First-principles data

* hexagonal PbCuY (P6₃/mmc, No. 194): PBEsol atomic volume 21.8 Å³ per atom
* orthorhombic In₃Pt₃Sc₂Zr (Amm2, No. 38): PBEsol atomic volume 18.9 Å³ per atom
* YHfNO2 (I212121): HSE06 atomic volume 12.9 Å³ per atom
* Sn8Ge7Si (P3m1): PBEsol atomic volume 28.4 Å³ per atom
* orthorhombic Hg₃MgSe₂Te₂ (Cmmm, No. 65): LDA atomic volume 24.1 Å³ per atom
* tetragonal Al₄Nb (I4/m, No. 87): LDA atomic volume 15.7 Å³ per atom
* LaMnGe (Pmmn), spins up-down-up-down: r²SCAN (remark: doubtful) atomic volume 22.9 Å³ per atom
* hexagonal NiRhCo₄ (P6̄m2, No. 187): HSE06 atomic volume 12.5 Å³ per atom
* C28Cl14O6 (P21/c): SevenNet-0+D3(BJ) (machine-learned potential) atomic volume 16.3 Å³ per atom
* tetragonal In₂CuAuO₂Se₂ (P4̄m2, No. 115): PBEsol atomic volume 16.8 Å³ per atom
* Cu3AsSe4 (P-43m), -2% uniaxial strain along [001]: PET-OMat-S (machine-learned potential) atomic volume 22.0 Å³ per atom
* trigonal Hf₃S₅Te (P3m1, No. 156), biaxial ε_∥ = +3.6%, (0001) plane: r²SCAN+D3(BJ) atomic volume 24.8 Å³ per atom
* monoclinic HgAg₂SiSe₂Te₂ (Cm, No. 8), ordered, space group Cm, 58% unlike pairs: PBEsol atomic volume 27.7 Å³ per atom
* tetragonal Co₄CuNi₂Pt (P4mm, No. 99): HSE06 (remark: doubtful: the cell isn't fully relaxed) atomic volume 12.4 Å³ per atom
* ScFeGe (I4/mmm), spins alternating (001) planes: r²SCAN (remark: doubtful: it relaxed to a cell whose proportions differ from the given one's by over 8%) atomic volume 16.6 Å³ per atom
* trigonal Pb₃Sn₃C₄Ge₂ (P3m1, No. 156), pressurized to 1 GPa: CHGNet 0.3.0 (machine-learned potential) atomic volume 21.0 Å³ per atom
* monoclinic HgMgSe₂ (Cm, No. 8): PBEsol atomic volume 27.5 Å³ per atom
* tetragonal Al₈Cu (I4/mmm, No. 139): r²SCAN atomic volume 15.4 Å³ per atom
* orthorhombic strontium hafnium oxide (Cmcm, No. 63), -1% strain applied along the [100] axis: PBEsol atomic volume 20.5 Å³ per atom
* rhombohedral SnGeSeTe (R3m, No. 160), biaxial ε_∥ = +1%, (101̄0) plane: HSE06 atomic volume 28.1 Å³ per atom
* trigonal AlLaSi₂ (P3̄m1, No. 164): rev-vdW-DF2 atomic volume 21.8 Å³ per atom; vs measured: volume 21.80 Å³/atom (diffraction)
* orthorhombic perovskite barium metatitanate: revTPSS atomic volume 12.9 Å³ per atom; vs measured: volume 12.87 Å³/atom (diffraction)
* orthorhombic Si₂H₆O₂S (Cmcm, No. 63): HSE06+D3 (remark: doubtful: two programs disagree under rVV10) atomic volume 13.8 Å³ per atom
* monoclinic Fe₄Mo₃NbTi₄ (P2/m, No. 10), pressurized to 16 GPa: r²SCAN atomic volume 13.6 Å³ per atom
* As3NbO7 (C2221): PBEsol atomic volume 12.9 Å³ per atom
* cubic HgCs (Pm3̄m, No. 221): r²SCAN atomic volume 46.2 Å³ per atom
* Pr2Fe2O3Se2 (I4/mmm), -3% biaxial strain in the (001) plane: PET-OMat-S (machine-learned potential) atomic volume 17.3 Å³ per atom
* RuGe (Pnma): CHGNet 0.3.0 (machine-learned potential) atomic volume 15.1 Å³ per atom
* monoclinic AlGa₂In₄As₇ (C2, No. 5), biaxial ε_∥ = -1.6%, (001) plane: MACE-MPA-0 (machine-learned potential) atomic volume 26.6 Å³ per atom
* trigonal Ga₃InN₂As₂ (P3m1, No. 156): SCAN+rVV10 atomic volume 17.7 Å³ per atom
* trigonal Sn₈AuNi₇ (P3̄m1, No. 164): vdW-DF atomic volume 19.2 Å³ per atom
* monoclinic CdGe₂O₂Cl₂ (C2/m, No. 12): r²SCAN+rVV10 atomic volume 19.0 Å³ per atom